First-principles data

formula, symmetry, case, expt., method, remark, result
PdAuAg, I4mm, -, -, GGA-PBEsol, -, compression modulus 164 GPa
B3P2N, P3m1, -, -, HISS, -, mean atomic volume 10 Å3/atom
Y2PbSnO6, R-3, on the lattice of La2PbSnO6, -, HSE06 hybrid DFT, -, computed band gap 4.1 eV
ordered K₁.₅Na₀.₅Mo₀.₅W₀.₅O₄, "P3m1, trigonal", +1% axial strain along [11-20] at fixed cross-section, -, SOGGA, "doubtful: the cells may differ in a second way, such as a distortion that only some of them made, so their differences needn't come from the stated change", computed band gap 4.6 eV
LaNiCu₂, "R3m, rhombohedral", -, -, GGA-PBEsol, -, mean atomic volume 17 Å3/atom
SiC, "C2/m, monoclinic", -3.6% uniaxial deformation along [100], "unstrained SiC (3-layer polytype, F-43m): highest zone-centre phonon 795 cm⁻¹ (Raman)", GFN1-xTB (tight binding), without LO-TO splitting, highest optical phonon frequency at Γ 913 cm⁻¹
Pt₂Zn₄AlSi, "P-6m2, hexagonal", -, -, HSE06 hybrid DFT, doubtful: it includes the strain energy of another functional's geometry, E_f -0.6 eV per atom
CaBiS₂Br, "C2/m, monoclinic", (010) in-plane biaxial strain of +3%, -, r2SCAN meta-GGA, -, mean atomic volume 29 Å3/atom
Hf₆Nb₂MoIn₃, "Cmmm, orthorhombic", -, -, GGA-PBEsol, -, lowest optical-branch frequency at the BZ center (negative for an imaginary mode) 58.63 cm⁻¹
ordered AlP₀.₂₅Sb₀.₇₅, "I-42m, tetragonal", -, -, r2SCAN meta-GGA, -, mean atomic volume 27 Å3/atom
GaB₂N₂P, "P3m1, trigonal", -, -, LAK, -, density of states N(E) averaged over approximately EF ± 0.4 eV 0.089 states/eV per atom
Ba₄Zn₂BiAsSb₂, "Pm, monoclinic", -, -, HSE06 hybrid DFT, doubtful, harmonic average of the effective mass of holes over crystal directions 0.342 mₑ
Hf3SiO8, I-42m, -, -, GGA-PBEsol, -, highest Gamma-point phonon wavenumber of the calculated cell 833.5 cm⁻¹
MgAl₂GeN₄, "I-4, tetragonal", -, -, HLE17, -, computed Eg (direct) 3.577 eV
TiGeO₄, "Cmmm, orthorhombic", -, -, SCAN+rVV10, -, mean atomic volume 10 Å3/atom
FePb₂, "P4₂/mnm, tetragonal", -, -, HSE06 hybrid DFT, not the ground state; doubtful: the cell isn't fully relaxed, mean atomic volume 27 Å3/atom
ordered Ga₀.₅Al₀.₅BP₂, "Amm2, orthorhombic", (001) in-plane biaxial strain of -3%, -, HSE06 hybrid DFT, -, lattice parameter along the a axis 3.378 Å; b 6.751 Å; length of lattice vector c 10.55 Å; density 3.344 g/cm³; average distance from each atom to its closest neighbor 2.079 Å; shortest P nearest-neighbour distance 2.009 Å
In₂CoNiSb₂, "R3m, rhombohedral", -, -, N12, -, density of states N(E) averaged over approximately EF ± 0.2 eV 0.369 states/eV per atom
BaAlGaTe₄, "P-42m, tetragonal", -, -, MACE-MPA-0 (machine-learned potential), -, E_f -0.9 eV per atom
BaSrBiTaO₆, "R3, rhombohedral", -, -, r2SCAN meta-GGA, doubtful: two programs disagree under PBEsol, εs 69
fluorite-type CoSi₂, -, -, "CoSi2 (Fm-3m): bulk modulus 158 GPa (298 K, 660 Å film on Si(100), from fitted C11 and C12, Brillouin scattering)", PET-OMAD-S (machine-learned potential), -, compression modulus 195 GPa
CoNi2Ag, R-3m, -, -, GGA-PBEsol, without LO-TO splitting, highest optical phonon frequency at Γ 287 cm⁻¹
LuCoH₆, "R-3m, rhombohedral", -, -, GGA-PBEsol, without LO-TO splitting, highest optical phonon frequency at Γ 2011 cm⁻¹
RbTl2TaO4, Cm, -, -, DFT-LDA, doubtful: it includes the strain energy of another functional's geometry, E_f -2.0 eV per atom